Simulation summary

Compound  Symmetry  Case  Functional  Remark  Result  measured
Sc2PtCu2  I4/mmm  -  DFT-PBEsol  -  energy of formation -0.64 eV/atom  -
CoPt4  I4/mmm  +0.8% biaxial strain in the (001) plane  EAM (force field)  -  energy relative to the unstrained cell 1.228 meV/atom; mean in-plane stress, positive in tension 1.711 GPa  -
Zn2Ni12CuAg  Cmmm  -2.25% biaxial strain in the (001) plane  DFT-PBEsol  -  lattice constant a 6.838 Å; lattice constant b 9.877 Å; lattice constant c 5.140 Å; density 9.630 g/cm³; mean distance to the nearest neighbour 2.404 Å; shortest distance from Ni to its first shell of neighbours 2.372 Å  -
trigonal F6 Ir1 Na2  P-31m  P = 10 GPa  r²SCAN+rVV10  doubtful: the run may have ended in a false, metastable or unconverged electronic or spin state  volume 11.2 Å³/atom  -
SrLaAgZn  Pm  Pm order with 50% unlike pairs  DFT-r2SCAN  -  calculated band gap 0.00 eV  -
orthorhombic Ba2 P3 Pd3  Immm  -  DFT-r2SCAN  -  energy of formation -0.95 eV/atom  -
rhombohedral As3 B7 Sb4  R3  ε_biax = -3.6% in the (0001) plane  DFT-HSE06  -  lattice constant a 9.073 Å; lattice constant c 8.803 Å; density 6.250 g/cm³; mean distance to the nearest neighbour 2.082 Å; shortest distance from Sb to its first shell of neighbours 2.170 Å; longest distance from Sb to its first shell of neighbours 2.250 Å  -
tetragonal Ag8 Fe1  I4/mmm  -  BEEF-vdW  -  energy of formation 0.16 eV/atom  -
CsNa2TaSe3S  Cm  -  SevenNet-0+D3(BJ) (machine-learned potential)  doubtful: it relaxed to a cell whose proportions differ from the given one's by over 8%  energy of formation -1.09 eV/atom  -
tetragonal C1 Mn2 Ru1 Zn1  P4/mmm  -  DFT (LDA)  not the ground state  net moment 0.68 μB/atom  -
B35 FeGe  -  -  TM  -  density of states within about 0.2 eV of the Fermi level 0.675 states/eV per atom; spin polarisation near the Fermi level -41.28 %; largest spin moment on one atom 1.472 μB  ordered moment 1.7 μB (for Fe, roughly)
rhombohedral Ge3 Pb10 Sn1  R3m  -  BLYP  -  density of states within about 0.4 eV of the Fermi level 0.287 states/eV per atom  -
tetragonal Ca4 S1 Sb2  I-42d  ε_biax = +0.5% in the (001) plane  DFT-HSE06  -  calculated band gap 1.77 eV  -
cubic H6 K2 Si1  Fm-3m  -  DFT-HSE06  -  energy of formation -0.20 eV/atom  -
tetragonal Cu1 Na5 O2 Te1  P4/mmm  -  DD-r²SCANH  -  calculated smallest direct gap 3.821 eV  -
LaMn2SiN  Cmcm  -  PBEsol+U  -  net moment 0.00 μB/atom  -